First-principles data

When rocksalt BaSe (No. 225) is calculated with PBEsol, the a is 6.548 Å. When it is measured, a = 6.59 Å (powder, X-ray diffraction).